First-principles data

At the LDA level, Sr2TiCoO6 (space group No. 123) (uniaxial strain ε = +4.5% along [001]) (remark: doubtful: the k-mesh, or the interpolation on it, may be too coarse) shows a largest local spin magnetic moment μ_spin of 1.266 μB.
At the PBE level, GaAlO3 (space group R-3) (-2% uniaxial strain along [11-20]) shows a total energy per atom referenced to zero strain of 3.730 meV/atom and a σ (uniaxial, tension positive) of -6.342 GPa.
According to LDA, ordered KCl0.75Br0.25 (space group No. 47) (+1.2% (010) biaxial strain) has a computed min. direct gap of 4.427 eV.
At the GW (G0W0@PBEsol) level, Ag2GaAlO4 (space group No. 164) shows a computed min. direct gap of 3.665 eV.
According to PBEsol, YGaN2 (space group No. 156) has a density of 5.304 g/cm^3, a ⟨d_NN⟩ of 2.019 angstrom, an a-axis lattice constant of 3.518 angstrom, a c lattice constant of 5.452 angstrom and a mean Y-site bond distance (CN = 4) of 2.194 angstrom.
According to PBE, Mo3CrN4 (space group No. 164) (P3m1 atomic arrangement with 12% mixed pairs) (remark: doubtful: it includes the strain energy of another functional's geometry) has a ΔE vs. P-3m1 order of -0.062 meV/atom.
At the SevenNet-0 (machine-learned potential) level, Fe3Co2Ni (space group No. 164) (remark: without LO-TO splitting) shows a top zone-centre optical mode of 247 cm⁻¹.
According to r²SCAN+D3(BJ), MoSTe (space group No. 160) has an a-axis lattice constant of 3.350 angstrom, a c lattice constant of 19.50 angstrom, a density of 6.717 g/cm^3 and a ⟨d_NN⟩ of 2.519 angstrom.
According to PBEsol, ZrGe2 (space group No. 70) (at the lattice parameters of TiGe2) has a density of states N(E) averaged over approximately E_F ± 0.2 eV of 0.292 states/eV per atom.
According to PBEsol0, ordered Si0.5Ge0.5 (space group No. 8) (P = 1 GPa) has a computed min. direct gap of 2.171 eV.
According to GW (G0W0@PBE), hexagonal La2O3 has a computed energy band gap of 5.66 eV. As measured, it has a band gap of 6.0 eV (indirect, approximate).
At the LDA level, Ti4MoN5 (space group P-6m2) shows a computed energy band gap of 0.00 eV.
According to HSEsol, a two-dimensional structure of ordered PbS0.5Se0.5 has a computed min. direct gap of 1.757 eV.
According to PBE, ordered AlAs0.75Sb0.25 (space group No. 25) (-2.4% biaxial strain parallel to (100), zero out-of-plane strain) has a total energy per atom referenced to zero strain of 14.55 meV/atom and an average in-plane stress (tensile positive) of -4.010 GPa.
At the PET-OMat-S+D3(BJ) (machine-learned potential) level, WSTe (space group R3m) (+0.5% biaxial strain in the (0001) plane) shows a min. optical phonon freq. at Γ (imag. as negative) of 156.1 cm⁻¹.
According to PBEsol, FeCoPdAu (space group No. 47) (sheared by +3% between the [001] and [100] axes) has a density of states N(E) averaged over approximately E_F ± 0.2 eV of 0.860 states/eV per atom, a mean carrier speed at the Fermi energy of 3.125 10⁵ m/s, a spin polarisation in the vicinity of the Fermi level of -68.75 %, a largest local spin magnetic moment μ_spin of 3.006 μB, a total energy per atom referenced to zero strain of 4.775 meV/atom and a shearing stress (τ) of 3.855 GPa.
According to r2SCAN, Ge2Si (space group No. 156) (uniaxial strain ε = -1% along [11-20]) has an atomic volume of 21.6 Å³/atom.
According to SevenNet-l3i5 (machine-learned potential), CsLaBi2O7 (space group No. 123) has a c44 of 11.72 GPa, a ν_VRH of 0.306, a polycrystalline longitudinal sound velocity of 3.711 km s⁻¹, a speed of sound (shear waves, polycrystal) of 1.961 km s⁻¹ and a Debye temperature from elastic constants of 248.4 K.
At the LDA level, Hf4S5SeTe2 (space group No. 156) (P = 2 GPa) shows a density of states N(E) averaged over approximately E_F ± 0.4 eV of 0.459 states/eV per atom.
According to PET-OMAD-S (machine-learned potential), MoH (space group No. 131) (remark: without LO-TO splitting) has a top zone-centre optical mode of 1597 cm⁻¹.
At the rev-vdW-DF2 level, Zr3Si3C4Ge2 (space group No. 156) shows a density of 4.797 g/cm^3, a ⟨d_NN⟩ of 2.102 angstrom, an a-axis lattice constant of 3.340 angstrom, a c lattice constant of 19.75 angstrom and a mean first-shell distance at the Zr site of 2.135 angstrom.
At the GW (G0W0@PBE) level, SrTiO3 (space group No. 99) shows a computed energy band gap of 3.35 eV. Measurements on SrTiO3 (perovskite, Pm-3m) find a band gap of 3.3 eV.
According to PET-OMAD-S (machine-learned potential), SbB2N3 (space group No. 12) (remark: doubtful: it includes the strain energy of another functional's geometry) has a formation enthalpy of -0.44 eV atom⁻¹.
At the WC level, MgCdSc4O8 (space group No. 216) shows an atomic volume of 12.4 Å³/atom.
According to MACE-MPA-0 (machine-learned potential), InSe (space group Pnnm) (started as P21/c) has an E − E(Pnnm) of 0.00 meV/atom.
At the SevenNet-0+D3(BJ) (machine-learned potential) level, Na3As (space group No. 225) shows a min. optical phonon freq. at Γ (imag. as negative) of 89.71 cm⁻¹.
At the PBE+D3(BJ) level, a two-dimensional structure of CdO (both in-plane lattice constants changed by -1.2%) shows a highest Γ-point phonon frequency of the simulation cell of 501.0 cm⁻¹, a total energy per atom referenced to zero strain of 3.284 meV/atom and an average in-plane stress (tensile positive) of -0.939 N/m.
At the PBE+D2 level, a sheet of Sb2STe2 (+0.75% biaxial strain in its plane) (remark: doubtful) shows a VBM depth below vacuum of 5.78 eV.
At the LDA level, CoCu (space group P-6m2) shows a magnetization M of 0.77 Bohr magnetons per atom.
At the PBE level, LuPtBi (space group No. 216) (at the lattice parameters of LaPtBi) shows a density of states N(E) averaged over approximately E_F ± 0.2 eV of 0.147 states/eV per atom.
According to PBEsol, FeAl2O4 (space group No. 227) (+2.25% (001) biaxial strain) has an atomic volume of 9.7 Å³/atom. As measured, unstrained FeAl2O4 (Fd-3m) has a volume of 9.69 Å³/atom (diffraction).
According to PBE, rutile GeO2 (space group No. 136) (uniaxial strain ε = +1.5% along [110]) has an a-axis lattice constant of 4.526 angstrom, a c lattice constant of 2.893 angstrom, a density of 5.863 g/cm^3, a ⟨d_NN⟩ of 1.899 angstrom, a distance from germanium to the closest atom in its first coordination shell of 1.894 angstrom and a first-shell Ge bond distance (max.) of 1.983 angstrom. Experiment gives unstrained GeO2 (argutite, P42/mnm) a density of 6.28 g/cm³ (from X-ray cell). Experiment gives unstrained GeO2 (rutile, P42/mnm) a = 4.39, c = 2.86 Å.